VFe in #221 was studied in r²SCAN, where its bulk modulus K equals 108 GPa. Experimentally, it has a bulk modulus of 176 GPa (ultrasonic pulse-echo).
Within r²SCAN, IrPt5 in #12 is found to have a bulk modulus K of 287 GPa.
Within r2SCAN+rVV10, Pb3CdSe4 in #166 is found to have a bulk modulus K of 59 GPa.
USb2O6 in C2/m was studied in r2SCAN+D4, where its bulk modulus K equals 45 GPa.
Sc2MgO in #194 was studied in r2SCAN+rVV10, where its bulk modulus K equals 84 GPa.
Within r²SCAN, UHfN2 in #166 is found to have a bulk modulus K of 236 GPa.
Within r²SCAN, Mg7Mn(O2)8 in #148 is found to have a bulk modulus K of 142 GPa.
Within r²SCAN, Fe7Au in #229 is found to have a bulk modulus K of 173 GPa.
β-tetraphosphorus pentasulfide was studied in r2SCAN+rVV10, where its bulk modulus K equals 14 GPa.
wurtzite ZnO in P63mc was studied in r2SCAN+rVV10, where its bulk modulus K equals 154 GPa. As measured, it has a bulk modulus of 143.6 GPa (ultrasonics).
YPd5Sn in #123 was studied in r2SCAN+rVV10, where its bulk modulus K equals 142 GPa.
Zn2SnSiN4 in #31 was studied in r2SCAN+rVV10, where its bulk modulus K equals 186 GPa.
Within r²SCAN, Nb7B4C4 in #71 is found to have a bulk modulus K of 293 GPa.
AgCdF6 in #2 was studied in r2SCAN+rVV10, where its bulk modulus K equals 38 GPa.
MnFe2Sn3 in #65 was studied in r²SCAN, where its bulk modulus K equals 67 GPa.
Within r2SCAN+U, Ca7Ni12TiO32 in Cm is found to have a bulk modulus K of 144 GPa.
W2O2(PO4)(P2O7) in #14 was studied in r2SCAN+U, where its bulk modulus K equals 40 GPa.
Within r²SCAN, Pd13Te3 in Fd-3m is found to have a bulk modulus K of 148 GPa.
Within r²SCAN, Cs2AuPS4 in #57 is found to have a bulk modulus K of 13 GPa.
Be2PN3 in #36 was studied in r²SCAN, where its bulk modulus K equals 231 GPa.
Within r²SCAN, BaSrMgWO6 in #216 is found to have a bulk modulus K of 140 GPa.
SrCa3Pt in #65 was studied in r²SCAN, where its bulk modulus K equals 24 GPa.
Within r²SCAN, Mn3Ni7 in C2/m is found to have a bulk modulus K of 180 GPa.
Ni8ZnSi2 in #12 was studied in r²SCAN, where its bulk modulus K equals 200 GPa.
Gd3ONSe2 in #12 was studied in r²SCAN, where its bulk modulus K equals 75 GPa.
Within r²SCAN, TiRu4Al3 in #139 is found to have a bulk modulus K of 224 GPa.
Within r2SCAN+rVV10, HgZnSeS in #160 is found to have a bulk modulus K of 65 GPa.
Within r²SCAN, CdSnN2 (cadmium tin nitride) in #26 is found to have a bulk modulus K of 132 GPa.
Mg2ZnSeS2 in #36 was studied in r2SCAN+rVV10, where its bulk modulus K equals 63 GPa.
Within r²SCAN, PrNi2Si2 in I4/mmm is found to have a bulk modulus K of 132 GPa.
CdAlBiTe in #160 was studied in r2SCAN+rVV10, where its bulk modulus K equals 44 GPa.
Zr5CrSb2 in I4/mcm was studied in r²SCAN, where its bulk modulus K equals 110 GPa.